Computed values

Crystal, Theory, Remark, Atomic volume [Å³ per atom], expt.
FeO4P-II, SevenNet-0 (machine-learned potential), not the ground state, 11.2, "FeO4P (P3121): volume 13.62 Å³/atom (173 K, diffraction)"